Simulation summary

Within HSE06@PBE, a 2D sheet of CdI2-type HfSe2 (1 monolayer) is found to have a computed smallest direct gap of 2.418 eV. Measurements on bulk HfSe2 (1T, P-3m1) find a smallest direct gap of 2.02 eV (reflectivity).
Within HSE06@PBE, InF3 (R-3m, No. 166) is found to have a computed band gap of 6.1 eV. In the lab, InF3 (R-3c) shows a band gap of 8.2 eV.
Within DFT-PBEsol, Bi incorporated on the W sublattice in WTiN2 (P-6m2, No. 187) (1 in every 9 substituted) is found to have a substitution energy of 7.3 eV.
Bi substituting for Pb in Ca3PbF8 (P4/mmm) (1 in 4) was studied in DFT-r2SCAN (remark: doubtful), where its net spin moment of the cell equals 1 μB and its largest spin moment on one atom equals 0.178 μB.
A neutral Li interstitial defect in corundum-type Ga2O3 (supercell size: 40 atoms, chemical potential limit: Ga-rich) was studied in BLYP+D3 (remark: doubtful: it includes the strain energy of another functional's geometry), where its defect formation energy equals 0.6 eV.
Within DFT-PBEsol, a neutral In vacancy (next to 8 In and 4 La) in LiLaIn6 (P4/mmm) (32-atom cell) is found to have a density of states within about 0.4 eV of the Fermi level of 0.480 states/eV per atom.
Within PBE+D3(BJ), Sn substituting for Ga in Ga2AlAs3 (Cm) (1 in 10) is found to have a computed widest gap near the Fermi level of 0.408 eV and a computed gap between filled and empty levels of 0.000 eV.
CdPbSSe (11-20) (R3m, No. 160) (film thickness 8.0 Å) was studied in DFT-r2SCAN (remark: doubtful: it includes the strain energy of another functional's geometry), where its surface energy equals 0.2 J/m².
Within PET-OMat-S+D3(BJ) (machine-learned potential), ordered Sb2S0.5SeTe1.5 (Cm, No. 8) (remark: without LO-TO splitting) is found to have a top optical phonon of 211 cm⁻¹.
ScInO3 (R32) was studied in DFT (LDA), where its mean electron mass equals 0.34 electron masses.
Within DFT-PBE, ordered Ge0.5Si0.5O2 (010) (Pc, No. 7) (film thickness 14.1 Å) is found to have an electron affinity of 5.1 eV.
SnWSi2O8 (I-4m2, No. 119) was studied in PET-MAD-S 1.6 (machine-learned potential), where its volume equals 11 Å³ per atom.
Within DFT-HSE06, the (10-10) surface of MgSn2Br6 (P-31m) (12.3 Å film) is found to have an electron affinity of 3.6 eV.
Within DFT-PBEsol, VTaCdO6 (010) (Cm, No. 8) (film thickness 7.4 Å) is found to have an ionization potential of 6.8 eV.
Within MACE-MPA-0 (machine-learned potential), Sn3Si8Ge (P31m, No. 157) is found to have a bulk modulus of 69 GPa.
ordered Hf0.5Ti0.5O2 (010) (Pc, No. 7) (film thickness 5.3 Å) was studied in optB88-vdW, where its ionization potential equals 8.3 eV.
A sheet of TiSnS2Se2 (Cm) (2 layers) was studied in r²SCAN+rVV10 (remark: doubtful), where its work function equals 6.0 eV.
A neutral Cu monovacancy in AlGaCu (F-43m, No. 216) (24-atom supercell, referenced to the pure elements) was studied in DFT-PBE (remark: doubtful: it includes the strain energy of another functional's geometry), where its defect formation energy equals 0.9 eV.
Within DFT-PBEsol, Hf5TiN6 (P4/mmm) is found to have an energy of formation of -2.0 eV per atom.
The (10-10) surface of YAgPb (P-62m) (19.6 Å film) was studied in DFT (LDA), where its work function equals 3.0 eV.
Within MACE-MPA-0 (machine-learned potential), AlAgCo (I4mm, No. 107) is found to have an energy of formation of -0.1 eV per atom.
The (11-20) surface of CuMnSe2 (R-3m) (5.6 Å film) was studied in DFT-PBE, where its density of states within about 0.2 eV of the Fermi level equals 0.442 states/eV per atom, its spin polarisation near the Fermi level equals 53.04 % and its largest spin moment on one atom equals 4.153 μB.
A neutral S antisite on the Ni site in NiS (P-3m1, No. 164) (supercell size: 36 atoms) was studied in DFT-PBE, where its density of states within about 0.4 eV of the Fermi level equals 0.743 states/eV per atom.
HfVH4 (R-3m) was studied in DFT (LDA), where its computed band gap equals 0.0 eV.